DFT results

formula; symmetry; system; method; remark; result; measured
CsTbTe₄; #125; -; HSE; 4f levels left out; theoretical band gap 0.72 eV; -
Cd₄TeS₃; #121; temperature: 300; r2SCAN+rVV10; -; lattice thermal conductivity along c at 300 K by the Boltzmann equation in r2SCAN 4.42 W/(m K); -
Hg₂CdTe₂Se(100) slab; #36; -; r²SCAN; -; surface energy 0.12 J/m²; -
Ge₂Te₃; #162; -; HSE06+D3; -; volume 27.3 Å³ per atom; -
In₅Bi₃(211) slab; #140; -; r2SCAN+rVV10; -; work function 4.15 eV; -
Bi₂W₂O₉; #60; -; r2SCANh; -; formation energy -1.95 eV per atom; -
Cu₂AlBSe₄; #82; -; r2SCANh; -; magnetic moment 0.00 μB per atom; -
Fe₂Co₅Ge; #55; -; r²SCAN; -; theoretical band gap 0.00 eV; -
rock-salt CaO; Fm-3m; -; r²SCAN; -; volume 13.8 Å³ per atom; volume 13.97 Å³/atom (293 K, diffraction)
wurtz-kesterite Li₂ZnSnSe₄; -; -; HSE; -; theoretical band gap 2.60 eV; band gap 2.0 eV (powder, diffuse reflectance)
Pb₂IClF₂; #129; -; r2SCAN+rVV10; -; formation energy -1.89 eV per atom; -
Ca₂UO₅; #15; -; r²SCAN; -; electronic permittivity by r2SCAN 3.74; -
ZrPd₂P₂; #139; -; r²SCAN; -; "density 7.89 g/cm³; energy above competing phases 237 meV/atom; cohesive energy 4.82 eV/atom; states at Fermi level 0.42 per eV per atom"; -
CaGdAl₄(211) slab; #216; -; r²SCAN; -; surface energy 1.15 J/m²; -
α-GaGeTe; -; -; r2SCAN+rVV10; -; volume 27.7 Å³ per atom; -
AgMg2AlTe4; I-42m; -; r²SCAN; -; "density 4.46 g/cm³; energy above competing phases 5 meV/atom; cohesive energy 3.11 eV/atom"; -